Computed values

| compound | symmetry | system | theory | remark | result | lab value |
|---|---|---|---|---|---|---|
| Cu3Au | P63/mmc | in the unit cell of PdCu3 | DFT-r2SCAN | - | nearest-neighbor distance averaged over all atoms 2.534 Å; ⟨d⟩ from the Au site to its 12 NNs 2.612 Å | - |
| AlCd2LiSe4 | I-42m | - | N12 | - | single-crystal elastic constant C13 36.95 GPa; single-crystal elastic constant C33 55.24 GPa; single-crystal elastic constant C44 25.74 GPa; Poisson's ratio from the Hill-averaged bulk and shear moduli 0.321; aggregate compressional wave velocity VP 3.775 km/s; polycrystalline transverse sound velocity 1.940 km/s | - |
| BeMg3O4 | P63mc | - | BLYP | - | computed band gap 4.17 eV | - |
| silver selenide | P212121 | - | DFT-r2SCAN | - | bulk modulus 65 GPa | - |
| CuCo2Hf3 | P4/mmm | - | DFT-PBEsol | without LO-TO splitting | highest phonon wavenumber at q = 0 (without LO–TO splitting) 186 cm-1 | - |
| TaNbWSi6 | P2 | - | DFT-r2SCAN | - | room-temperature resistivity 43.7 μΩ-cm | - |
| Ag2CaSe2 | P-3m1 | - | PBEsol on HSE06 bands with spin–orbit coupling | - | μn (directional avg., T = 300 K) 335.3 cm²/Vs; electron mobility in the ab plane at 300 K 311.8 cm²/Vs; electron mobility parallel to c at 300 K 382.3 cm²/Vs; hole mobility at 300 K averaged over x, y and z 26.89 cm²/Vs; basal-plane hole mobility at 300 K 24.68 cm²/Vs; c-axis hole mobility at 300 K 31.31 cm²/Vs | - |
| PbMg2S3 | P-3m1 | +1% isotropic strain within the (0001) plane | M05 | - | computed direct gap Eg,dir 3.256 eV | - |
| NbLaCa2O6 | R3 | under an applied pressure of 4 GPa | DFT-PBEsol | - | computed direct gap Eg,dir 3.889 eV | - |
| ScLuSi2O7 | C2 | - | DFT (LDA) | doubtful | electron band mass 1.89 m0 | - |
| SrO2 | Cmcm | - | DFT-PBEsol | - | volume 17.1 Å^3/atom | SrO2 (I4/mmm): volume = 13.76 Å³/atom (diffraction) |
| B2PAs | I-42d | - | RPA@r2SCAN | - | ΔEf -0.33 eV per atom | - |
| tetragonal barium peroxide | - | under uniaxial strain of +1.5% in the [001] direction, other dimensions fixed | r2SCAN+D3(BJ)-ATM | - | total (electronic + ionic) dielectric constant 14.1 | unstrained BaO2 (I4/mmm): static permittivity = 10.7 (298 K, at 2 MHz) |
| In2Al2AsBi3 | R3m | on the lattice of In2Al2AsSb3 | DFT-r2SCAN | - | mean density of states in a window of roughly ±0.2 eV centred on EF 0.034 states/eV per atom | - |
| ZnRbAs | P63/mmc | - | DFT (LDA) | - | min. optical phonon freq. at Γ (imag. as negative) 47.17 cm-1 | - |
| GaMg2AgO4 | I-42m | +2.25% shear, axes [001] and [100] | DFT-HSE06 | - | computed band gap 2.44 eV | - |